Calculated properties

## Ta₄Cr₃ intermetallic (Cmmm), tungsten at the tantalum position (15-fold site), 1 of 16 replaced
GGA-PBEsol results
substitution energy: 0.36 eV

## Mg1 Pb2 S2 Se1 (I4/mmm), antimony at the selenium position, 1 of 5 replaced
r2SCAN+rVV10 results
remark: doubtful: the moment doesn't fit the electron count, so bands are partly filled on this k-mesh
net spin moment of the cell: 0.704 μB
largest spin moment on one atom: 0.121 μB

## Pt1 S1 Se1 (Cm)
HSE06+D3(BJ) results
volume: 18.4 Å³ per atom

## cadmium indium selenide CdIn₂Se₄ (I4₁/amd)
HSE06 results
theoretical widest gap near the Fermi level: 1.078 eV
theoretical gap between filled and empty levels: 1.078 eV
measured: CdIn2Se4 (P-42m): band gap 1.55 eV (photocurrent spectral response in a photoelectrochemical cell)

## Mg6Bi2N (Fm-3m), (111) surface, 20.8 Å film
r²SCAN results
density of states within about 0.2 eV of the Fermi level: 0.184 states/eV per atom

## barium phosphide BaP₃ (P2₁/c), strontium at the barium position, 1 of 8 replaced
PET-OMAD-S+D3(BJ) (machine-learned potential) results
substitution energy: 0.21 eV

## Sr₂Pd₂In₃ intermetallic (C2/m), (001)-oriented surface, 7.0 Å thin film
rMS-RPBEl results
theoretical band gap: 0.00 eV

## titanium gallium germanide Ti₄GaGe₇ (C2), neutral gallium antisite on the germanium site (site 5 of 5), 48-atom supercell, elemental reference states
GAM results
remark: doubtful: it includes the strain energy of another functional's geometry
formation energy: -0.20 eV

## RhPtCu₄ intermetallic (P4/mmm), (101)-oriented surface, 10.5 Å thin film
WC results
density of states within about 0.2 eV of the Fermi level: 0.799 states/eV per atom

## TaNbN (P21/m)
TM results
remark: doubtful: it includes the strain energy of another functional's geometry
formation energy: -0.90 eV per atom

## ZrMnPt2 (I4/mmm), Al substituting for Pt, 1 in 16
GGA-PBEsol results
density of states within about 0.4 eV of the Fermi level: 0.694 states/eV per atom
spin polarisation near the Fermi level: -43.50 %
net spin moment of the cell: 24.91 μB
largest spin moment on one atom: 3.213 μB

## Ti3TaAl2N2 (P3m1), O substituting for N (next to 3 Ta and 3 Ti), 1 in 8
mBEEF results
remark: doubtful: it includes the strain energy of another functional's geometry
substitution energy: -0.70 eV

## Ca3LaTi4O12 (Pm), V substituting for Ti (site 2 of 2), 1 in 8
r2SCAN+D3(BJ)-ATM results
remark: doubtful: it includes the strain energy of another functional's geometry
substitution energy: 1.48 eV

## Hg3 Se2 Te2 Zn1 (R3m), (11-20)-oriented surface, 4.4 Å thin film
HISS results
theoretical smallest direct gap: 2.444 eV

## TiNbVIr intermetallic, slab model of the (110) surface, ca. 13 Å thick, outermost iridium exchanged for cobalt
r²SCAN results
density of states within about 0.2 eV of the Fermi level: 0.915 states/eV per atom

## Au₂Ag intermetallic (Pnma), (100)-oriented surface, 5.8 Å thin film
r²SCAN results
remark: doubtful: the k-mesh, or the interpolation on it, may be too coarse
work function: 4.65 eV

## magnesium carbide MgC₂ (P4₂/mnm), ruthenium at the magnesium position, with 12.5% ruthenium
r²SCAN results
lattice constant a: 3.890 Å
lattice constant c: 4.817 Å
mean distance from the doped site to its 2 nearest neighbours: 2.043 Å
change in volume per atom: -4.656 %

## TaSn₂ intermetallic (I4/mcm), gallium at the tin position, 1 of 16 replaced
HSE12 results
density of states within about 0.4 eV of the Fermi level: 0.358 states/eV per atom

## La3AuZn2 (P4/mmm), (110) surface, 7.9 Å film
HISS results
remark: doubtful: it includes the strain energy of another functional's geometry
surface energy: 0.89 J/m²

## yttrium niobium oxide YNbO₄ (P2/c), (010)-oriented surface, 16.2 Å thin film
EV93 results
ionization potential: 6.56 eV

## hafnium zirconium germanide HfZrGe₂ (Pmc2₁)
GGA-PBEsol results
lowest optical phonon at the zone centre (negative if imaginary): 93.00 cm⁻¹

## F5 K1 N2 O2 S1 (P2₁/m), chlorine at the oxygen position (2-fold site), 1 of 8 replaced
r2SCAN+rVV10 results
net spin moment of the cell: 1 μB
largest spin moment on one atom: 0.309 μB

## Zr₄IrGa intermetallic (I422), (100)-oriented surface, 9.9 Å thin film
r2SCAN+SOC results
work function: 3.23 eV

## Cs2KRbIn4O4 (P1)
MACE-MPA-0 (machine-learned potential) results
transverse speed of sound in a polycrystal: 1.397 km/s
elastic Debye temperature: 151.9 K